DFT results

| Formula | Space group | System | Theory | Remark | Result | experiment |
|---|---|---|---|---|---|---|
| Ca2IrNi4Sb3 | C222 | Fe substituting for Ni (site 3 of 3), 1 in 12 | vdW-DF-cx | - | density of states within about 0.4 eV of the Fermi level 0.819 states/eV per atom; spin polarisation near the Fermi level 1.24 %; net spin moment of the cell 2.604 μB; largest spin moment on one atom 1.989 μB | - |
| ordered CdS<sub>0.8</sub>Se<sub>0.2</sub> | I-4 | neutral missing Cd atom (v<sub>Cd</sub>) (next to 4 S), 30-atom supercell | r2SCAN+D3(BJ) | doubtful: the moment doesn't fit the electron count, so bands are partly filled on this k-mesh | net spin moment of the cell 1.763 μB; largest spin moment on one atom 0.202 μB | - |
| ZnHgCd<sub>2</sub>S<sub>4</sub> | I-42m | - | PBEsol | - | volume 23.4 Å³ per atom | - |
| Ba<sub>3</sub>SiO | Imma | - | r2SCAN | - | calculated widest gap near the Fermi level 0.227 eV; calculated gap between filled and empty levels 0.227 eV | Ba3SiO (orthorhombic inverse perovskite, Pnma): band gap = 0.62 eV (ceramic, 300 K, diffuse reflectance) |
| Mo<sub>5</sub>Nb<sub>4</sub>Ti(110) | P4/mmm | 9.0 Å thick | HSE06 | - | calculated band gap 0.00 eV | - |
| Be2PN3 | Cmc21 | Se substituting for N (next to 3 Be and 1 P), 1 in 18 | mBEEF | - | net spin moment of the cell 1 μB; largest spin moment on one atom 0.218 μB | - |
| SrPt2As2 | P21/c | (010) surface, 8.9 Å film | r2SCAN | doubtful: the cells may differ in a second way, such as a distortion that only some of them made, so their differences needn't come from the stated change | density of states within about 0.4 eV of the Fermi level 0.428 states/eV per atom | - |
| RaLi<sub>2</sub>GeTe<sub>3</sub>Se | Cm | - | MS0 | - | hole mass (harmonic mean over directions) 0.688 m_e | - |
| CsCdInP2 | C2/m | - | PBEsol | - | hole mass (harmonic mean over directions) 0.747 m_e | - |
| In<sub>3</sub>ZnSr<sub>4</sub>(110) | P4/mmm | 11.1 Å thick | HSE06 | - | calculated band gap 0.00 eV | - |
| AgZnSr<sub>8</sub> | Cmmm | - | vdW-DF3-opt1 | - | density of states within about 0.4 eV of the Fermi level 1.123 states/eV per atom | - |
| ScY<sub>3</sub>La<sub>2</sub>Te<sub>6</sub> | P-1 | neutral La interstitial (La<sub>i</sub>), pure-element reservoirs, 36-atom supercell | HSE06 | doubtful: it includes the strain energy of another functional's geometry | formation energy 1.76 eV | - |
| GaSF | R3m | 2D sheet, 4 monolayers | rVV10 | doubtful | work function 3.39 eV | - |
| Cd2HgS2Te | I-4m2 | (100) surface, 8.6 Å film | HSE06 | - | mean distance to the nearest neighbour 2.553 Å; distance between the film's outermost nuclei 7.090 Å; shortest distance between two atoms 2.485 Å | - |
| Ta<sub>4</sub>Ba<sub>5</sub>O<sub>15</sub> | P-3m1 | Ge-for-O substitution (Ge<sub>O</sub>) (site 3 of 3), 1 of 15 replaced | TASK | doubtful: the moment doesn't fit the electron count, so bands are partly filled on this k-mesh | net spin moment of the cell 1.506 μB; largest spin moment on one atom 0.579 μB | - |
| Cu2GeSTe2 | Cm | - | optPBE-vdW | - | density of states within about 0.4 eV of the Fermi level 0.316 states/eV per atom | - |